First-principles data

When silver lithium lanthanum phosphide (AgLi2LaP2) [P-3m1, No. 164] is calculated with r2SCAN, the atomic volume is 18.2 Å^3/atom. When AuMn2Zn [I-4m2] is calculated with r2SCAN (remark: not the ground state), the magnetic moment per atom is 2.03 μB/atom. We ran PBEsol on vaesite (NiS2) and found that its bulk modulus B0 is 125 GPa. When it is measured, the bulk modulus is 109 GPa (vaesite, isothermal, linear P-V fit to 4 GPa, static compression). When tungsten molybdenum oxide (WMoO6) [R3m, No. 160] (at 8 gigapascals) is calculated with PBEsol (remark: without LO-TO splitting), the ω_max(Γ) is 1094 cm^-1. When aluminum indium tungsten oxide (AlInWO6) [P312, No. 149] ((10-10) in-plane biaxial strain of +2%, no out-of-plane cell relaxation) is calculated with PBEsol, the ε(0) is 39.2. When scandium indium bismuth oxide (ScInBiO2) [I4mm, No. 107] is calculated with HSE06, the density of electronic states g(E) within roughly 0.2 eV on either side of the Fermi level is 0.163 states/eV per atom. When zinc sulfide (ZnS) [P6_3mc, No. 186] is calculated with PBEsol, the atomic volume is 19.2 Å^3/atom. Measurements on ZnS (16-layer polytype, P63mc) find a volume of 19.78 Å³/atom (diffraction). When barium tin oxide (Ba3Sn2O7) [Cmmm, No. 65] is calculated with r2SCAN, the a-axis length is 4.161 Å, the cell length b is 22.31 Å, the length of lattice vector c is 4.072 Å, the ρ_calc is 6.690 g/cm3, the average nearest-neighbour interatomic distance is 2.252 Å and the shortest Ba–neighbor distance in the first coordination shell is 2.818 Å. We ran DD-RSH-CAM on LiBaSeH [P4/nmm, No. 129] and found that its calculated Eg (direct) is 3.595 eV. We ran WC on SnGeP2 [I-42d, No. 122] and found that its density of electronic states g(E) within roughly 0.2 eV on either side of the Fermi level is 0.257 states/eV per atom. We ran r2SCAN on Ga4C2SSe [I-4, No. 82] and found that its directionally averaged hole effective mass (harmonic mean) is 0.304 mₑ. We ran SevenNet-l3i5 (machine-learned potential) on NiGaSn intermetallic [F-43m, No. 216] and found that its Hill shear modulus is 20.86 GPa, its VRH Young's modulus is 58.00 GPa, its single-crystal elastic constant C11 is 114.0 GPa, its single-crystal elastic constant C12 is 74.73 GPa, its single-crystal elastic constant C44 is 21.73 GPa and its Poisson's ratio (Voigt–Reuss–Hill average) is 0.390.